{"formula": "SrAl2HfO6", "sg": "R32", "xc": "rVV10", "remark": "doubtful", "mh* (harmonic average over directions) [m_e]": 1.976}
{"formula": "Na2TiMoO6", "sg": "R3", "case": "-1.5% biaxial strain parallel to (0001)", "xc": "DFT (PBEsol)", "remark": "doubtful", "mh* (harmonic average over directions) [m_e]": 2.410}
{"formula": "baddeleyite TiO2", "xc": "DFT (PBEsol)", "remark": "doubtful", "mh* (harmonic average over directions) [m_e]": 2.897, "experiment": "TiO2 (anatase, I41/amd): hole mass 0.8 m_e (298 K)"}
{"formula": "wurtzite CuCl", "sg": "P63mc", "case": "+1.6% uniaxial strain along [1-100], other dimensions held", "xc": "r²SCAN+D3(BJ)", "mh* (harmonic average over directions) [m_e]": 1.155, "energy relative to the unstrained structure [meV per atom]": 1.043, "σ (uniaxial, tension positive) [GPa]": 1.065, "experiment": "unstrained CuCl (F-43m): hole mass 2 m_e (experimental value from a literature table)"}
{"formula": "InPO4", "sg": "P3121", "case": "+1.5% shear strain between [1-100] and [11-20]", "xc": "DFT (r2SCAN)", "remark": "doubtful: the result may have an error that comes from the set-up or the analysis", "mh* (harmonic average over directions) [m_e]": 6.067}
{"formula": "Sn3S5Se", "sg": "P3m1", "case": "+1.5% uniaxial deformation along [0001]", "xc": "PBE+D3(BJ)", "mh* (harmonic average over directions) [m_e]": 0.529, "energy relative to the unstrained structure [meV per atom]": 0.240, "σ (uniaxial, tension positive) [GPa]": 0.398}
{"formula": "LaScGa2O6", "sg": "I-42m", "xc": "r²SCAN+rVV10", "mh* (harmonic average over directions) [m_e]": 1.047}
{"formula": "rock-salt CsI", "xc": "DFT (r2SCAN)", "mh* (harmonic average over directions) [m_e]": 1.335}
{"formula": "PAsO4", "sg": "Pnma", "case": "-1% biaxial strain parallel to (100)", "xc": "GLLB-SC", "mh* (harmonic average over directions) [m_e]": 2.542}
{"formula": "GeSn3S5Se3", "sg": "Pm", "case": "+0.8% biaxial strain parallel to (001)", "xc": "PBE+D3(BJ)", "remark": "doubtful", "mh* (harmonic average over directions) [m_e]": 0.715}
{"formula": "chalcopyrite ZnGeAs2", "sg": "I-42d", "case": "-1% biaxial strain parallel to (110)", "xc": "DFT (PBEsol)", "remark": "doubtful: the gap is so narrow that the bands may be inverted", "mh* (harmonic average over directions) [m_e]": 0.052, "experiment": "unstrained ZnGeAs2 (chalcopyrite, I-42d): hole mass 0.4 m_e"}
{"formula": "HfPtS4", "sg": "P2/m", "xc": "PBE+D3(BJ)", "mh* (harmonic average over directions) [m_e]": 0.575, "Voigt–Reuss–Hill shear modulus [GPa]": 25.67, "Young's modulus E in the Hill approximation [GPa]": 63.90, "Hill-averaged Poisson ratio": 0.245}
{"formula": "AuCl", "case": "two-dimensional (2D) nanosheet, biaxial in-plane strain ε = -1%", "xc": "SCAN", "remark": "doubtful", "mh* (harmonic average over directions) [m_e]": 0.329}
{"formula": "γ-Si3N4", "case": "-1.5% biaxial strain parallel to (001)", "xc": "DFT (PBEsol)", "remark": "doubtful", "mh* (harmonic average over directions) [m_e]": 0.808}
{"formula": "HfTi3O8", "sg": "Cmmm", "case": "-3% biaxial strain in the (100) plane", "xc": "GFN1-xTB (tight binding)", "mh* (harmonic average over directions) [m_e]": 0.828, "energy relative to the unstrained structure [meV per atom]": 19.68, "direction-averaged in-plane stress σip (positive for tension) [GPa]": -11.72}
{"formula": "ordered Hf0.5Ti0.5O2", "sg": "P-421m", "case": "uniaxial strain ∥ [100]: +1%, transverse dimensions constant", "xc": "DFT (r2SCAN)", "mh* (harmonic average over directions) [m_e]": 2.530}
{"formula": "SnSi5C6", "sg": "P3m1", "case": "+3% uniaxial strain along [11-20]", "xc": "GFN1-xTB (tight binding)", "mh* (harmonic average over directions) [m_e]": 1.153, "energy relative to the unstrained structure [meV per atom]": 10.81, "σ (uniaxial, tension positive) [GPa]": 9.835}
{"formula": "InAlO3", "sg": "R32", "xc": "DFT (PBE)", "remark": "doubtful", "mh* (harmonic average over directions) [m_e]": 1.869}
{"formula": "inverse spinel Mg2SnO4", "sg": "Imma", "xc": "DFT (PBE)", "remark": "doubtful", "mh* (harmonic average over directions) [m_e]": 2.160}
{"formula": "Sr2TiSnO6", "sg": "P4/mmm", "xc": "DFT (PBE)", "remark": "doubtful", "mh* (harmonic average over directions) [m_e]": 1.143}
{"formula": "NbFeP", "sg": "F-43m", "xc": "DFT (PBEsol)", "mh* (harmonic average over directions) [m_e]": 0.881, "Voigt–Reuss–Hill shear modulus [GPa]": 113.5, "Young's modulus E in the Hill approximation [GPa]": 292.4, "elastic stiffness coefficient c11 [GPa]": 383.2, "elastic stiffness coefficient c12 [GPa]": 153.1}
{"formula": "ordered Zr0.5Ti0.5O2", "sg": "Pc", "case": "+1.5% uniaxial deformation along [100]", "xc": "DFT (PBEsol)", "remark": "doubtful", "mh* (harmonic average over directions) [m_e]": 2.700}
{"formula": "SnPbGe2Se4", "sg": "Pm", "case": "+2.25% biaxial strain parallel to (001), zero out-of-plane strain", "xc": "rVV10", "mh* (harmonic average over directions) [m_e]": 0.498, "energy relative to the unstrained structure [meV per atom]": 6.730, "direction-averaged in-plane stress σip (positive for tension) [GPa]": 1.699}
{"formula": "ordered ZrBr2.5Cl1.5", "sg": "P1", "case": "+2.4% biaxial strain parallel to (010)", "xc": "PBE+D2", "remark": "doubtful", "mh* (harmonic average over directions) [m_e]": 1.808}